Calculated properties

LuPd3 in Pm-3m by r2SCAN => enthalpy of formation -0.92 eV atom⁻¹
Zr5Al in Cmmm by r2SCAN => bulk modulus B_0 98 GPa
Co1 Fe1 Si1 in Pnma by r2SCAN => transport spin polarisation P_t (negative for minority spin) 67 %, ħω_p (minimum over directions) 4.41 eV, largest principal plasma frequency 5.02 eV, resistivity–MFP product 10.9 10⁻¹⁶ Ω m², ρλ along the best axis 10.4 10⁻¹⁶ Ω m², ρ_0λ along the worst transport axis 11.6 10⁻¹⁶ Ω m²
Ba2 S4 Th1 in Pbam by r2SCAN => V/N 30.9 Å³ per atom
cubic Sc2O3 in Ia-3 by DD-RSH-CAM => calculated band gap energy E_g from DD-RSH-CAM 7.24 eV [experiment: band gap = 5.7 eV]
As1 Cu1 Ge1 Te1 in Pca2_1 by r2SCAN => density 5.79 g/cm3, formation energy with respect to competing phases 26 meV atom⁻¹, cohesive energy 3.30 eV atom⁻¹, DOS at the Fermi level 0.02 per eV per atom
VOBr in Pmmn by r2SCAN+rVV10 => enthalpy of formation -2.00 eV atom⁻¹
orthorhombic CaVO3 in Pnma, (121) surface by r2SCAN => workfunction 4.19 eV
triclinic NbS3 by r2SCAN+rVV10 => average surface energy of the equilibrium crystal shape 0.34 J m-2, area fraction of the dominant facet family in the Wulff shape 58 %, equilibrium morphology flatness 2.62, elongation ratio of the Wulff shape 1.79, equilibrium crystal shape (ECS) sphericity Ψ 0.68, nanoparticle formation energy (size 5 nm) -0.882 eV atom⁻¹
Al4 Ca1 Y1 (111) surface in F-43m, slab: large by r2SCAN => energy of chlorine adsorption with the regularized-restored SCAN (r²SCAN) functional -2.65 eV
ScPd6Sn in Fm-3m by r2SCAN => bulk modulus B_0 165 GPa
Ti6C5F in C2/m by r2SCAN => density 4.87 g/cm3, cohesive energy 6.86 eV atom⁻¹, DOS at the Fermi level 0.323 per eV per atom
Li2 Se2 in P-1 by HSE06 => calculated direct band gap 1.85 eV, calculated energy gap including spin-orbit interaction 1.60 eV, density 3.39 g/cm3, formation energy with respect to competing phases 47 meV atom⁻¹
SiSe2 in P21/c by r2SCAN+rVV10 => modulus of elasticity in shear 8 GPa, modulus of elasticity in tension 21 GPa
La2PdSb2 in P63mc by r2SCAN+rVV10 => magnetization M 0.00 μ_B/atom
α-AgGaO2 by r2SCAN+rVV10 => modulus of elasticity in shear 48 GPa, modulus of elasticity in tension 132 GPa
Co1 Ho5 Sb2 in Pnma by r2SCAN+rVV10 => modulus of elasticity in shear 39 GPa, modulus of elasticity in tension 99 GPa
Ti8CN7 in Fm-3m by r2SCAN => modulus of elasticity in shear 205 GPa, modulus of elasticity in tension 498 GPa
C4H4N2S2 (102) surface in P2_1/c by r2SCAN+rVV10 => surface energy σ 0.16 J m-2
Mg3Pd7As4 in C2/m by r2SCAN => V/N 16.6 Å³ per atom
Ba3Sb2O6 in P-1 by r2SCAN => V/N 20.4 Å³ per atom [experiment: volume = 20.26 Å³/atom (diffraction)]
V2O3(SeO4)2 in C2/c by HSE06 (remark: without LO-TO splitting) => highest phonon wavenumber at q = 0 (without LO–TO splitting) 1156 cm^-1
Se1 Ti5 (001) surface in C2/m by r2SCAN => workfunction 3.62 eV
Sb1 Sc4 Te3 (100) surface in I4/mmm by r2SCAN+rVV10 => workfunction 3.27 eV
Ag2 Ba1 Ge1 S4 in I-42m by r2SCAN+rVV10 => V/N 23.2 Å³ per atom [experiment: volume = 23.36 Å³/atom (diffraction)]
CrTi3S8 in R-3m by r2SCAN+rVV10 => density 3.23 g/cm3, formation energy with respect to competing phases 56 meV atom⁻¹, cohesive energy 4.90 eV atom⁻¹, DOS at the Fermi level 0.32 per eV per atom
Ba2Ag12In7 in P-6 by r2SCAN => density 8.35 g/cm3, formation energy with respect to competing phases 46 meV atom⁻¹, cohesive energy 2.82 eV atom⁻¹, DOS at the Fermi level 0.29 per eV per atom
Ba2 Pd1 (101) surface in Pnma by r2SCAN => surface energy σ 0.32 J m-2
Cs1 I4 (011) surface in P2_1/c by r2SCAN+rVV10 => surface energy σ 0.17 J m-2
Sc2S3 in Fddd, Cu on Sc's site by the study of a defect in HSE06 (with r2SCAN's lattice and size correction) => donor level below the CBM (HSE06) 1.51 eV, defect acceptor ionization energy E_A − E_V calculated with HSE06 0.50 eV, deepest defect level from the nearest band edge (HSE06) 0.63 eV
Cd1 Ga4 Sb4 Se1 in R3m by HSE06 => calculated direct band gap 0.80 eV
Bi1 Ga1 Te2 in R-3m by r2SCAN+rVV10 => elongation ratio of the Wulff shape 1, equilibrium morphology flatness 1.16, area fraction of the dominant facet family in the Wulff shape 24 %, average surface energy of the equilibrium crystal shape 0.405 J m-2, nanoparticle formation energy (size 5 nm) -0.114 eV atom⁻¹, equilibrium crystal shape (ECS) sphericity Ψ 0.94